Simulation summary

Crystal, Symmetry, System, Functional, Remark, Result, experiment
Sr₂FeTeO₆, #225, -, PBEsol, doubtful, electronic DOS in a window of about ±0.2 eV centered on the Fermi energy 0.294 states/eV per atom; spin polarization near EF -91.94 %, -
LaNbO₄, #115, -, PBE, -, calculated minimum vertical band gap 2.073 eV, "LaNbO4 (monoclinic fergusonite, C2/c): band gap = 4.35 eV (powder, UV-vis diffuse reflectance)"
ordered Ni₂Ge₀.₅Sn₀.₅, #187, at 7.5 GPa, PET-MAD-S 1.6 (machine-learned potential), -, atomic volume 12.1 Å³ per atom, -
Hf₅C₂N₃, #139, +1.2% uniaxial strain along [001], PET-OMat-S (machine-learned potential), -, atomic volume 12.1 Å³ per atom, -
PbSi₅N₈, #166, on the lattice of GeSi5N8, PBE0@PBE, -, calculated band gap Eg 3.17 eV, -
WVSe₄, #187, -0.75% uniaxial strain along [1-100], LAK, -, electronic DOS in a window of about ±0.2 eV centered on the Fermi energy 0.089 states/eV per atom; spin polarization near EF -43.27 %; maximum site-projected spin moment 1.100 μ_B, -
Ga4Te2SeS, -, "sheet, -2.4% biaxial strain in its plane", LDA, -, strain-induced change in total energy 11.65 meV/atom; avg. in-plane σ2D (tension > 0) -2.451 N/m, -
rutile TiO₂, -, +0.5% biaxial strain in the (001) plane, PBEsol, without LO-TO splitting, maximum zone-center phonon frequency (no LO-TO splitting) 785 1/cm, "unstrained TiO2 (rutile, P42/mnm): highest zone-centre phonon = 826 cm⁻¹ (Raman)"